Crystal; Symmetry; Method; Calculated band-gap energy [eV]; expt.
lithium yttrium double molybdate (LiYMo2O8); P-1; r2SCAN; 3.62; -
silver antimony disulfide (AgSbS2); Pnma; HSE06+D3; 2.11; AgSbS2 (phase not stated): band gap = 1.72 eV
Sr4IrO6; R-3c; HSE06; 1.41; -
α-gallium(III) phosphate; -; r2SCAN; 5.41; band gap = 7.1 eV
In7Te10; R32; HSE06; 1.73; -
sulvanite-type copper tantalum telluride; -; DD-RSH-CAM with spin-orbit coupling; 1.82; -
AlSiTe3; P-31m; HSE06; 1.72; -
Al2Sn4O11; P-1; DD-RSH-CAM with spin-orbit coupling; 5.37; -